Ba2Ag8ZnHg (No. 187) | PBEsol | single-crystal elastic constant C33: 117.4 GPa | single-crystal elastic constant C44: 22.64 GPa | polycrystalline Poisson's ratio ν (Hill average): 0.346 | longitudinal sound speed in the polycrystalline material: 3.361 km/s | transverse sound velocity v_t of the polycrystalline aggregate: 1.630 km/s | Debye temperature from elastic constants: 194.9 K
Be2Al2Si2P5N (No. 1), uniaxial strain ε = -2.4% along [100] | r2SCAN (remark: doubtful) | one-third of the trace of the high-frequency dielectric tensor: 8.620 | direction-averaged n(0): 2.936
CsKPdI4 (No. 47) | SevenNet-l3i5 (machine-learned potential) | Voigt–Reuss–Hill shear modulus: 3.70 GPa | E_Hill: 9.44 GPa | ω_max(Γ) of the simulation cell: 171.2 cm⁻¹ | polycrystalline Poisson's ratio ν (Hill average): 0.277 | longitudinal sound speed in the polycrystalline material: 1.780 km/s | transverse sound velocity v_t of the polycrystalline aggregate: 0.989 km/s
CdY3N (No. 47) | PBEsol | bulk modulus K: 71 GPa
CoO (R3m) | PBEsol | V/N: 11 Å³/atom [lab value: CoO (Fm-3m): volume = 9.71 Å³/atom (diffraction)]
Zr6AuSn (No. 200) | PBEsol | ΔH_f: -0.4 eV atom⁻¹
Cs2NaInI4 (No. 10), under biaxial strain of +3% in the (001) plane | PBEsol | lowest zone-centre optic mode frequency (negative when imaginary): 15.02 cm⁻¹ | one-third of the trace of the high-frequency dielectric tensor: 3.738 | direction-averaged n(0): 1.933
rutile VO2 (No. 136), fixed CrO2 cell | HSE12 | largest on-site spin moment: 0.883 μ_B
AgRu7 (P4/mmm), on the lattice of AgCu7 | r2SCAN | mean nearest-neighbor separation: 2.525 Å | average distance from the Ru site to its 12 nearest neighbors: 2.579 Å
Ba4SSe3 (No. 123) | r2SCAN (remark: doubtful) | CBM effective mass: 0.43 m₀
HfZr2S3Se3 (No. 156) | MN12-SX | calculated minimum vertical band gap: 2.189 eV
RuCu3 (Cmmm) | vdW-DF2 | electronic density of states near the Fermi level (within about 0.2 eV): 0.433 states/eV per atom
LiBiCl6 (No. 149) | vdW-DF3-opt1 (remark: doubtful: the gap is so narrow that the bands may be crossed or inverted) | calculated E_g: 0.1 eV
Zr3Ti3Te4 (No. 38), uniaxial strain ε = +2% along [100] | r2SCAN+D3(BJ) | strain energy: 5.387 meV per atom | σ_uniaxial (tensile > 0): 3.537 GPa
ScIrCoIn (No. 216) | optB88-vdW+SOC | electronic density of states near the Fermi level (within about 0.2 eV): 0.411 states/eV per atom
chalcostibite CuSbS2 (No. 62), uniaxial strain ε = -0.8% along [010] | MACE-MPA-0 (machine-learned potential) | lowest zone-centre optic mode frequency (negative when imaginary): 31.30 cm⁻¹